Q: What does SCAN+rVV10 give for W2Ru6AlGa3 in I4mm?
A: The electronic density of states near the Fermi level (within about 0.4 eV) is 0.516 states/eV per atom.

Q: What does MACE-MPA-0 (machine-learned potential) give for WGa2 in Cmcm (at the lattice parameters of WAl2)?
A: The frequency of the lowest Γ-point optical mode (negative values denote imaginary frequencies) is 91.28 cm^-1.

Task: estimate the PET-MAD-S 1.6 (machine-learned potential) result for Ta3Pd2 in I4/mmm.
Answer: Voigt–Reuss–Hill shear modulus 48.06 GPa, polycrystalline Young's modulus (Hill) 132.2 GPa, elastic tensor component C11 203.7 GPa, elastic tensor component C12 189.5 GPa, elastic tensor component C13 143.3 GPa and elastic tensor component C33 237.3 GPa

Task: estimate the PET-OMAD-S (machine-learned potential) result for rhombohedral Al4C3 in R-3m (+2.4% uniaxial strain along [11-20], other dimensions held).
Answer: energy relative to the unstrained structure 6.135 meV per atom and σ (uniaxial, tension positive) 6.961 GPa

Task: estimate the WC result for TiZr in Pmma (remark: doubtful).
Answer: Fermi-surface average of v_F 2.501 10⁵ m/s

Q: What does PBEsol+DMFT give for AlCoRuNi in Pmmm?
A: The largest screened d-shell local moment in the paramagnetic phase is 1.454 Bohr magnetons, the largest instantaneous d-shell magnetic moment is 1.836 Bohr magnetons and the effective mass enhancement is 3.594.

Q: What does HSE06 hybrid DFT give for Pb7SnSe8 in Fm-3m?
A: The enthalpy of formation is -0.6 eV per atom.

Task: estimate the MACE-MPA-0 (machine-learned potential) result for Si3Ge2Sn in P3m1.
Answer: enthalpy of formation 0.1 eV per atom

Q: What does r2SCAN meta-GGA give for YAlWO6 in P312 (remark: without LO-TO splitting)?
A: The highest optical phonon frequency at Γ is 828 cm^-1.

Task: estimate the r2SCAN+rVV10 result for NaTlS in P4/nmm.
Answer: average volume per atom 25 Å³/atom

Q: What does HSE06 hybrid DFT give for IrRh3 in P4/mmm?
A: The electronic density of states near the Fermi level (within about 0.2 eV) is 0.823 states/eV per atom and the Fermi-surface average of v_F is 6.523 10⁵ m/s.

Task: estimate the DFT (PBEsol) result for AlAsO4 in Cmcm.
Answer: average volume per atom 11 Å³/atom
In the lab, AlAsO4 (P3121) shows a volume of 13.66 Å³/atom (diffraction).

Q: What does r2SCAN+SOC give for SrBi2SnO6 in R3 (4 GPa)?
A: The average volume per atom is 15 Å³/atom.

Q: What does DFT-LDA give for Mo2IrNi in P4/mmm?
A: The enthalpy of formation is -0.2 eV per atom.

Task: estimate the DFT (PBEsol) result for PbSnO3 in R3m (remark: doubtful: two programs disagree under PBEsol).
Answer: average volume per atom 14 Å³/atom
Measurements on PbSnO3 (Fd-3m) find a volume of 15.39 Å³/atom (diffraction).

Q: What does HSE06 hybrid DFT give for Ca2RhNiZn in Cm?
A: The calculated band gap is 0.0 eV.